Simulation summary

Crystal & Space group & System & Theory & Remark & Volume per atom [Å³ per atom] & experiment \\
\hline
tetragonal Ag1 Nb1 O4 Rb2 & I-42m & - & DFT-r2SCAN & - & 20.6 & - \\
Cu4Zn2SiGeO4Te4 & Amm2 & - & MACE-MPA-0 (machine-learned potential) & doubtful: it relaxed to a cell whose proportions differ from the given one's by over 8% & 18.6 & - \\
monoclinic C4 Hf1 Si4 Sn1 & Cm & +1.5% biaxial strain in the (001) plane & DFT-r2SCAN & - & 14.2 & - \\
Fe3Co2Pt6Ni & Amm2 & - & PET-OMat-S (machine-learned potential) & - & 13.1 & - \\
triclinic C8H7BrO2Ru & P-1 & at 2 GPa & vdW-DF2 & - & 11.1 & C8H7BrO2Ru (P-1) at ambient pressure: volume = 12.71 Å³/atom (298 K, diffraction) \\
monoclinic C22F14 (tetradecafluoropentacene) & P21/c & -1% biaxial strain in the (010) plane & PET-MAD-S 1.6+D3(BJ) (machine-learned potential) & - & 10.9 & unstrained C22F14 (P21/c): volume = 11.07 Å³/atom (173 K, diffraction) \\
cubic Al1 K2 O6 Ta1 & Fm-3m & -1.5% uniaxial strain along [001] & DFT-HSE06 & - & 11.8 & - \\
monoclinic Pb2 S4 Sn1 Zn1 & Pm & - & DFT-HSE06 & - & 28.8 & - \\
Mg2RuGa & P63/mmc & - & PET-OMAD-S (machine-learned potential) & - & 17.3 & - \\
orthorhombic Au3 Cu1 & Pmmn & - & rMS-RPBEl & - & 15.9 & Au3 Cu1 (Pm-3m): volume = 15.76 Å³/atom (diffraction) \\
tetragonal Ag1 Cu1 F2 Pb2 S2 & P-4m2 & - & SevenNet-0 (machine-learned potential) & - & 18.5 & - \\
hexagonal B1 Ga1 N2 & P-6m2 & - & rev-vdW-DF2 & - & 12.7 & - \\
tetragonal Fe2 La2 O3 S2 & I4/mmm & +1.2% uniaxial strain along [110] & DFT-PBEsol & - & 15.6 & - \\
SrMnTeO6 & P312 & - & DFT-r2SCAN & - & 13.5 & - \\
tetragonal Au1 Ga1 S2 & P42/m & - & DFT-r2SCAN & - & 28.6 & - \\
Al5As4P & I-4 & - & PET-OMAD-S (machine-learned potential) & - & 22.4 & - \\
Ti6W5Al & Immm & +1.5% uniaxial strain along [100] & DFT-PBEsol & - & 15.7 & - \\
monoclinic C2 Hg1 N2 Se2 & C2/m & at 2 GPa & DFT (LDA) & - & 17.3 & - \\
hexagonal Cu1 Se1 Te1 V6 & P-6 & - & r2SCAN+SOC & - & 14.6 & - \\
monoclinic Ag2 O4 Si1 Zn1 & Pc & -1.6% biaxial strain in the (001) plane & DFT-r2SCAN & - & 12.8 & unstrained Ag2 O4 Si1 Zn1 (Pc): volume = 12.98 Å³/atom (diffraction) \\
hexagonal B6 Lu2 Mg1 & P6/mmm & P6/mmm order with 67% unlike pairs & DFT-PBEsol & - & 10.5 & - \\
monoclinic Nb1 Pt2 Se4 Te2 & Cm & -0.5% uniaxial strain along [010] & r2SCAN+rVV10 & - & 23.8 & - \\
Cd3Mg4SSe6 & Cm & - & PET-MAD-S 1.6 (machine-learned potential) & - & 26.8 & - \\
Zr2SeS & C2/c & - & PET-OMat-S (machine-learned potential) & - & 19.5 & - \\
rhombohedral Al1 As6 Ga6 Sb1 & R3m & -3% biaxial strain in the (11-20) plane & DFT-r2SCAN & - & 22.6 & - \\
Ca8Pt & Fm-3m & - & PET-OMat-S (machine-learned potential) & - & 39.2 & - \\
monoclinic Al1 K1 Se1 Te1 & P21 & - & DFT-r2SCAN & - & 32.3 & - \\
rhombohedral Al1 As6 In6 P1 & R3m & -1% biaxial strain in the (0001) plane & DFT-HSE06 & - & 26.7 & - \\
orthorhombic Ge1 Si1 Ti1 & Amm2 & +0.75% biaxial strain in the (010) plane & DFT-HSE06 & - & 15.1 & - \\
orthorhombic Co1 S1 Se1 & Pmn21 & no spin & DFT-PBEsol & - & 15.1 & - \\
rhombohedral WB2 (tungsten diboride) & R-3m & - & r2SCAN+SOC & - & 9.5 & WB2 (P6/mmm): volume = 8.03 Å³/atom (diffraction) \\
orthorhombic TiSiO4 (titanium orthosilicate) & Cmmm & - & DFT-PBEsol & - & 9.1 & - \\